compound; symmetry; case; functional; remark; result; measured
mercury(II) chloride; Pnma; geometry optimized at the r²SCAN+rVV10 level; HSE06 with spin-orbit coupling; -; calculated band gap 4.1 eV; band gap = 4.4 eV
YAg2; I4/mmm; -; MACE-MPA-0 (a learned potential that was trained on PBE), at its own relaxed structure and not DFT's; -; atomic volume 22 Å3/atom; -
monoclinic potassium hexafluoroyttrate; -; -; r²SCAN; the highest polar mode's; Γ-point TO mode frequency 414 cm⁻¹; -
vanadium(III) oxychloride; Pmmn; -; HSEsol; -; atomic volume 17 Å3/atom; volume = 16.44 Å³/atom (diffraction)
FeV2O4; Fd-3m; -; HSE; in the listed cell's axes, as a mean over any domains of the calculated I4_1/amd structure; "C11 240 GPa; C12 160 GPa; C13 160 GPa; C33 240 GPa; C44 85.8 GPa; C66 85.8 GPa"; -
BaB6; Pm-3m; -; revTPSS; -; "C33 396 GPa; C44 112 GPa; C66 112 GPa"; -
B2 ScAu; -; -; rev-vdW-DF2; -; cell parameter a 3.377 Å; a = 3.369 Å (experimental lattice constant quoted from earlier work)
double perovskite Cs2TlAgBr6; -; -; LDA; -; atomic volume 32 Å3/atom; -
C40 vanadium disilicide; -; -; MACE-MPA-0 (a learned potential that was trained on PBE), at its own relaxed structure and not DFT's; -; ΔH_f -0.5 eV atom⁻¹; formation enthalpy = -30 kcal/mol (298 K)
potassium fluoride; Fm-3m; -; HSE06+D3; -; Debye temperature 342 K; Debye temperature = 336 K (from elastic constants at 4.2 K)
α-cobalt; P6_3/mmc; -; LDA; -; B_0 275 GPa; bulk modulus = 190 GPa (single crystal, from ultrasonic elastic constants)
AlB2-type scandium diboride; -; -; r²SCAN; -; ΔH_f -0.9 eV atom⁻¹; formation enthalpy = -63.3 kcal/mol, or -0.915 eV/atom (298 K)
CdI2-type GeI2; P-3m1; on the r2SCAN+rVV10 structure; CAM-B3LYP; -; calculated minimum vertical gap between the valence and conduction bands 5.15 eV; band gap = 2.59 eV (optical measurement)
zincblende copper(I) bromide; -; -; r2SCANh; -; calculated band gap 1.8 eV; band gap = 2.94 eV (cubic, 300 K, direct)
chalcopyrite CdSnAs2; I-42d; -; revPBE+D3; -; "cell parameter a 6.109 Å; c-axis lattice parameter 11.933 Å"; a = 6.093 Å
Cu4O3; I4_1/amd; -; PBE+D3; -; "cell parameter a 5.830 Å; c-axis lattice parameter 9.859 Å"; a = 5.837, c = 9.932 Å
NaCl-type calcium telluride; -; -; HSEsol; -; ΔH_f -1.9 eV atom⁻¹; formation enthalpy = -63 kcal/mol
BeI2; I41/acd; -; HSE06+D3; -; "cell parameter a 11.877 Å; c-axis lattice parameter 21.127 Å"; a = 12.19, c = 21.325 Å (diffraction)
A15 triniobium tin; Pm-3n; -; revPBE+D3; -; "longitudinal sound speed 5.13 km/s; shear wave velocity 2.21 km/s; Debye temperature 284 K"; Debye temperature = 234 K (polycrystal, 98.3% dense, calorimetric, T^3 term of the normal-state heat capacity below 22 K)
Cs2AgF4; Cmce; -; HSEsol; -; calculated minimum vertical gap between the valence and conduction bands 3.16 eV; -
L12 Cu3Au; Pm-3m; -; revPBE; -; "longitudinal sound speed 4.00 km/s; shear wave velocity 1.91 km/s; Debye temperature 263 K"; Debye temperature = 285 K (calorimetric, ordered)
dicalcium nitride; R-3m; -; vdW-DF2; -; atomic volume 24 Å3/atom; volume = 24.02 Å³/atom (298 K, diffraction)
antifluorite sodium selenide; -; -; BLYP; -; atomic volume 28 Å3/atom; volume = 26.31 Å³/atom (diffraction)
terbium phosphate; I4_1/amd; -; PBE, under hydrostatic pressure; -; B_0 129 GPa; -